We ran r2SCAN on K3Ta2AsSe11 (space group Cc, No. 9) and found that its calculated VBM–CBM gap is 1.50 eV.
In the lab, Ca3Cr2Si3O12 (Ia-3d) shows a C44 of 84 GPa (uvarovite, garnet, single crystal, 298 K). When uvarovite (Ca3Cr2Si3O12) is calculated with MS2, the C33 is 305 GPa, the C44 is 84.3 GPa and the C66 is 84.3 GPa.
Measurements on Bi4Si3O12 (I-43d) find a volume of 14.28 Å³/atom (diffraction). We ran revPBE+D3 on Bi4Si3O12 (space group I-43d, No. 220) and found that its volume is 14.4 A^3/atom.
When La4InSbS9 (P41212) is measured, the optical gap is 2.07 eV. When La4InSbS9 (space group P4_12_12, No. 92) (r²SCAN-relaxed geometry) is calculated with HSE06 with spin-orbit coupling, the calculated VBM–CBM gap is 3.15 eV.
In experiments on CoTiO3 (R-3), a = 5.044, c = 13.961 Å (ilmenite). When ilmenite-type CoTiO3 is calculated with revPBE+D3 (remark: D3 may have made this false), the unit-cell edge length a is 5.071 angstrom and the unit-cell edge length c is 13.928 angstrom.
When FeI2 (P-3m1) is measured, the cohesive energy is 2.47 eV per atom (heats of formation). We ran r2SCAN+rVV10 on FeI2 (space group P-3m1) and found that its cohesive energy (Ec) is 2.92 eV atom⁻¹.
We ran rev-vdW-DF2 on orthorhombic YFeO3 (space group Pnma) and found that its spin moment at the Fe site is 3.49 μB.
As measured, MgTe (P63mc) has a = 4.52, c = 7.33 Å (wurtzite). When wurtzite MgTe is calculated with vdW-DF2, the unit-cell edge length a is 4.660 angstrom and the unit-cell edge length c is 7.640 angstrom.
Experimentally, CoP2 (P21/c) has a band gap of 0.34 eV (powder, temperature dependence of resistivity). We ran an optimally tuned hybrid on CoP2 (space group P21/c) (on the r2SCAN structure) and found that its calculated minimum direct band gap is 0.70 eV.
Experimentally, ZrSiO4 (I41/amd) has a refractive index of 1.923 (zircon, white light) and a size of the birefringence of 0.055 (zircon, at 589 nm). When zircon (ZrSiO4) (geometry: r2SCAN-rVV10) is calculated with r2SCAN (remark: of the electrons alone, at long wavelengths), the optical refractive index is 1.97 and the optical birefringence is 0.0493.
Experiment gives BaMoO4 (I41/a) a formation enthalpy of -368.5 kcal/mol (298 K). When scheelite-type BaMoO4 (space group I41/a) is calculated with r2SCAN+rVV10, the enthalpy of formation is -2.79 eV atom⁻¹.
When InBr (Cmcm) is measured, the electronic permittivity is 6.5. When InBr (indium bromide) (space group Cmcm, No. 63) is calculated with revPBE (remark: it relaxed far from the starting structure), the electronic part of the relative permittivity (εel) is 3.36.
In the lab, CsBi2 (Fd-3m) shows a Debye temperature of 123 K (single crystal, calorimetric, low-temperature specific heat). When Laves phase CsBi2 (space group Fd-3m) is calculated with SCAN, the longitudinal wave velocity vl is 2.48 km/s, the shear sound velocity is 1.25 km/s and the Debye characteristic temperature is 124 K.
When CeO2 (Fm-3m) is measured, the C44 is 60 GPa (fluorite, single crystal, 298 K). When ceria (CeO2) (space group Fm-3m, No. 225) is calculated with HSEsol, the C33 is 419 GPa, the C44 is 64.0 GPa and the C66 is 64.0 GPa.
In experiments on SrCl2 (Fm-3m), the formation enthalpy is -828.4 kJ/mol (298 K). We ran revPBE on fluorite-type SrCl2 and found that its enthalpy of formation is -2.44 eV atom⁻¹.
Experiment gives Sn2S3 (Pnma) a formation enthalpy of -63 kcal/mol (298 K). When ottemannite Sn2S3 is calculated with HSEsol, the enthalpy of formation is -0.46 eV atom⁻¹.
When chalcopyrite CdSnAs2 (space group I-42d) is calculated with AM05, the B0 is 52 GPa.
Experiment gives ZrW2O8 (P213) a C11 of 127.6 GPa (alpha, cubic, single crystal, 300 K, pulse-echo ultrasound) and a C12 of 75.5 GPa (0 K, resonant ultrasound). When cubic ZrW2O8 (space group P2_13, No. 198) is calculated with RPBE, the modulus of elasticity in shear (isotropic) is 30.4 GPa, the isotropic modulus of elasticity E is 80.3 GPa, the Poisson's ratio of a randomly oriented polycrystal is 0.321, the C11 is 121 GPa, the C12 is 52.0 GPa and the C13 is 52.0 GPa.
In experiments on KTaO3 (Pm-3m), the band gap is 3.6 eV (powder, diffuse reflectance absorption spectroscopy). When KTaO3 (potassium tantalum oxide) (space group Pm-3m, No. 221) is calculated with revPBE, the calculated VBM–CBM gap is 2.16 eV.
Experimentally, Bi4GeTe7 (P-3m1) has a formation enthalpy of -231.7 kJ/mol (powder, 298 K, EMF of concentration cells). When Bi4GeTe7 (space group P-3m1) is calculated with r2SCAN+rVV10, the enthalpy of formation is -0.23 eV atom⁻¹.
We ran QSGW with the vertex on SrSeO4 (space group P2_1/c, No. 14) (r²SCAN-relaxed geometry) and found that its calculated minimum direct band gap is 8.36 eV.
When Heusler Pd2TiSn (space group Fm-3m, No. 225) is calculated with r2SCAN, the magnetic moment per atom is 0.00 μB per atom.
Measurements on Mn2Mo3O8 (P63mc) find a volume of 11.50 Å³/atom (diffraction). We ran optB88-vdW on Mn2Mo3O8 (manganese molybdenum oxide) (space group P6_3mc, No. 186) and found that its volume is 11.5 A^3/atom.
As measured, ZrO2 (monoclinic, P21/c) has a highest zone-centre phonon of 753 cm⁻¹ (powder, Raman spectroscopy). We ran SCAN on cubic ZrO2 (space group Fm-3m, No. 225) (remark: without LO-TO splitting) and found that its ω_max(Γ) is 572 cm-1.